Computed values

Ra2SiS4 (P21/m) by r²SCANh => average volume per atom 29.1 A^3/atom
Cs2KCd3P3 (P-62m) by DFT (r2SCAN) => average volume per atom 31.5 A^3/atom
tetragonal Tl5Pd2F13 (I4/mmm) by DFT (r2SCAN) => average volume per atom 15.4 A^3/atom
PdF2 (Cmmm) by DFT (r2SCAN) => average volume per atom 16.1 A^3/atom; vs observed: PdF2 (P42/mnm): volume = 13.64 Å³/atom (diffraction)
hexagonal Zr2Tl3C (P63/mmc) by DFT (r2SCAN) => average volume per atom 22.4 A^3/atom
monoclinic Cs2AgCl4 (P21/m) by hybrid DFT (HSE06) => average volume per atom 38.7 A^3/atom
rhombohedral Bi4Fe6O15 (R3m) by r²SCAN+rVV10 => average volume per atom 15.2 A^3/atom
tetragonal Rb4K2Xe3Te3 (I4/mmm) by DFT (r2SCAN) => average volume per atom 42.6 A^3/atom